First-principles data

- Pt2Ge (P63/mmc, #194), using the Ni2Ge cell parameters: DFT-r2SCAN (remark: without LO-TO splitting) top optical phonon 363 cm-1
- K2Mg2PSb (P4mm): DFT-r2SCAN lowest optical phonon at the zone centre (negative if imaginary) 87.13 cm⁻¹, mean lattice thermal conductivity at 300 K 2.861 W/(m K), lattice thermal conductivity across the c axis at 300 K 3.610 W/(m K), lattice thermal conductivity along the c axis at 300 K 1.361 W/(m K), mean lattice thermal conductivity at 300 K with a single isotope of each element 2.897 W/(m K)
- CoRhBaSb2 (I-4m2, #119): TASK net moment 0.38 μB/atom
- Hg2PI2 (P-1, #2): HSE06+D3(BJ) energy of formation -0.39 eV/atom
- L12-ordered CoNi3: DFT-PBEsol (remark: without LO-TO splitting) top optical phonon 290 cm-1
- Pd2LaEuSb2 (P-3m1, #164): DFT-HSE06 net moment 1.16 μB/atom
- NiPtAl2 (P4/mmm), -1.6% uniaxial strain along [001]: DFT-r2SCAN lattice constant a 4.087 Å, lattice constant c 3.156 Å, density 9.693 g/cm³, mean distance to the nearest neighbour 2.582 Å, shortest distance from Pt to its first shell of neighbours 2.582 Å, longest distance from Pt to its first shell of neighbours 3.156 Å
- AgMgCo2Hf8 (I4/mmm, #139): DFT (LDA) (remark: doubtful: it includes the strain energy of another functional's geometry) energy of formation -0.14 eV/atom
- MgLiKS2 (I-4m2, #119): MACE-MPA-0+D3(BJ) (machine-learned potential) bulk modulus 28 GPa
- SnTl2Se2O8 (R-3m): DFT-PBEsol volume 16.1 Å³/atom
- SiGe (Pnnm): DFT-r2SCAN transverse speed of sound in a polycrystal 4.009 km/s, elastic Debye temperature 475.4 K
- delta-GaSe (P63mc), +2% uniaxial strain along [11-20]: CHGNet 0.3.0+D3(BJ) (machine-learned potential) volume 23.9 Å³/atom; vs measured: unstrained GaSe (P63mc): volume = 24.41 Å³/atom (diffraction)